First-principles data

When Sb substituting for W (site 1 of 3) in W₃TaS₅Se₃ (space group P3m1, trigonal) (1 out of 9) is calculated with HSE06+D3(BJ), the substitution energy E_sub is 5.09 eV.
We ran DFT (PBEsol) on AcBr₂I (space group Cmcm, orthorhombic) and found that its shear sound speed (polycrystalline) is 1.586 km s⁻¹ and its Debye temperature Θ_D from the average sound velocity is 164.4 K.
When the (100) RuTi₂B₂ surface (space group P4/mbm, tetragonal) (film 11.6 angstroms in thickness) is calculated with DFT (PBEsol), the surface energy is 3.85 J/m^2.
When trirutile Bi₂MgO₆ is calculated with r2SCAN meta-GGA, the calculated max. energy gap near E_F is 2.131 eV and the calculated energy gap between occupied and unoccupied states is 0.103 eV. When it is measured, the band gap is 1.66 eV (trirutile, powder, UV-Vis diffuse reflectance).
We ran r2SCAN meta-GGA on a neutral Pd-on-Pt antisite in BaPt4Pd8 (space group C2/m) (26-atom cell) and found that its electronic density of states near the Fermi level (within about 0.4 eV) is 1.157 states/eV per atom.
When Y substituting for La (next to 4 Ag and 8 Si) in AgLa₂Si₃ (space group Fmmm, orthorhombic) (1 out of 8) is calculated with r2SCAN+SOC, the electronic density of states near the Fermi level (within about 0.4 eV) is 0.369 states/eV per atom.
We ran HISS on the (110) surface of SrYO (space group C2/m) (7.8 Å film) and found that its work function φ is 2.54 eV.
We ran r2SCAN meta-GGA on the (110) Cu₄Pd₅V surface (space group P4/mmm, tetragonal) (film 8.5 angstroms in thickness) and found that its work function φ is 4.83 eV.
When the (100) NiPt₈ surface (space group I4/mmm, tetragonal) (film 4.1 angstroms in thickness) is calculated with PBEsol+DMFT, the calculated energy gap is 0.00 eV.
We ran r2SCAN meta-GGA on a neutral Pd vacancy in Y4PdS2 (space group Cmcm) (28-atom cell) and found that its electronic density of states near the Fermi level (within about 0.4 eV) is 0.682 states/eV per atom.
We ran r2SCAN+D3(BJ)-ATM on the (100) AlHg₂KS₄ surface (space group I222, orthorhombic) (film 12.8 angstroms in thickness) and found that its calculated minimum direct band gap is 2.206 eV.
We ran DFT (PBEsol) on S substituting for O (4-fold site) in MoLa₂O₆ (space group I4₁/acd, tetragonal) (1 out of 24) and found that its substitution energy E_sub is 4.32 eV.
When InAgTi (space group P6₃/mmc, hexagonal) is calculated with DFT (PBEsol) (remark: without LO-TO splitting), the ω_max(Γ) is 197 1/cm.
When HfCo2Ga (space group P63/mmc) is calculated with MACE-MPA-0 (machine-learned potential), the modulus of rigidity (Hill average) is 60.16 GPa, the polycrystalline Young's modulus (Hill) is 160.9 GPa, the elastic stiffness constant C11 is 252.5 GPa, the elastic stiffness constant C12 is 125.0 GPa, the elastic stiffness constant C13 is 130.9 GPa and the elastic stiffness constant C33 is 209.4 GPa.
When a film, in (001) orientation, of Ni₆CoHf₂ (~12 Å thick, indexed on the ordered crystal's axes) is calculated with HSE06 hybrid DFT (remark: doubtful), the work function φ is 4.46 eV.
We ran DFT (PBEsol) on Ge substituting for Ga in VGa₃O₇ (space group R3m, rhombohedral) (1 out of 9) and found that its substitution energy E_sub is 1.87 eV.
We ran r2SCAN meta-GGA on a neutral P monovacancy (site 5 of 6) in GaB₂P₃ (space group P3m1, trigonal) (cell size N_atoms = 48) and found that its largest atomic shift in the host crystal is 0.834 angstrom.
When the (0001) Mn₃Ge surface (space group P6₃/mmc, hexagonal) (film 6.2 angstroms in thickness) is calculated with r2SCAN meta-GGA, the electronic density of states near the Fermi level (within about 0.2 eV) is 0.849 states/eV per atom, the spin polarisation of the electronic states near the Fermi level is 10.01 % and the highest spin magnetic moment among all atomic sites is 3.113 μ_B.
We ran rVV10 on As substituting for Se (site 4 of 5) in Pt₃HfSe₅Te₃ (space group P3m1, trigonal) (1 out of 15) and found that its substitution energy E_sub is 0.16 eV.
We ran DFT (PBEsol) on Pt₂Co (space group P-62m, hexagonal) and found that its electronic density of states near the Fermi level (within about 0.4 eV) is 1.164 states/eV per atom and its highest spin magnetic moment among all atomic sites is 2.053 μ_B.
We ran HSEsol+SOC on a film, in (110) orientation, of Sc₅GeS₄ (film thickness ~12 Å, {210}-oriented with respect to the parent cubic axes, In in place of the outermost Sc) and found that its calculated energy gap is 0.00 eV.
When Pt substituting for Ag (site 3 of 5) in Ag5In3 (space group P3m1) (1 in 20) is calculated with PET-OMat-S (machine-learned potential), the substitution energy E_sub is 0.19 eV.
When P substituting for Se (site 1 of 5) in Nb2Mo2S3Se5 (space group Cm) (1 in 15) is calculated with PET-MAD-S 1.6 (machine-learned potential) (remark: doubtful: it includes the strain energy of another functional's geometry), the substitution energy E_sub is 1.04 eV.
When the (0001) Rh₃Ta surface (space group R-3m, rhombohedral) (film 17.7 angstroms in thickness) is calculated with r2SCAN meta-GGA, the work function φ is 4.91 eV.